According to r2SCAN, Y2Pd3CuSn4 in P-4m2 has an Y 4d electron count per atom (filled states) of 2.0, an occupied Y 4d band center relative to the Fermi level of -2.08 eV, a Pd 4d electron count per atom (filled states) of 9.3, an occupied Pd 4d band center relative to the Fermi level of -3.59 eV, a Cu 3d electron count per atom (filled states) of 9.7 and an occupied Cu 3d band center relative to the Fermi level of -3.14 eV. At the r2SCAN level, double perovskite NaPr2IrO6 shows a ⟨μ_spin(Ir)⟩ including induced moments of 2 Bohr magnetons. At the r2SCAN+rVV10 level, C3H5NS2 in P-1 shows a volume of 10.8 Å^3/atom. In experiments on it, the volume is 11.34 Å³/atom (120 K, diffraction). According to r2SCAN+rVV10, K2Ce2MgSe6 in C2/m has an E(VB) − E(VB−1) of 0.00 eV. According to r2SCAN, LaMgZn2Ge2 in P-3m1 has a lightness (L*) of 77, a colour parameter a* of 3, a CIE b* of -3 and a CIE 1976 a,b chroma of 4. At the r2SCAN level, LaYGaAl in F-43m shows an unscreened plasma frequency of 3.88 eV, a Fermi velocity vF (rms) of 6.23 ×10⁵ m/s and a resistivity–mean free path product (ρλ) of 22.3 ×10⁻¹⁶ Ω m². At the r2SCAN level, SrPt2O4 in I41/a shows a T_lum (film thickness 10 nm) of 92 %, a width of the hyperbolic frequency range of 0.07 eV and an average interband contribution to Im(ε) in the 800–2500 nm range of 16. According to r2SCAN, MgAu2Al2 in Pmmn has an unscreened plasma frequency of 6.57 eV, a Fermi velocity vF (rms) of 10.8 ×10⁵ m/s, a resistivity–mean free path product (ρλ) of 12.9 ×10⁻¹⁶ Ω m², a min. plasma freq. of 4.88 eV, an ωp,max of 7.40 eV and a ρ × λ (best axis) of 10.3 ×10⁻¹⁶ Ω m².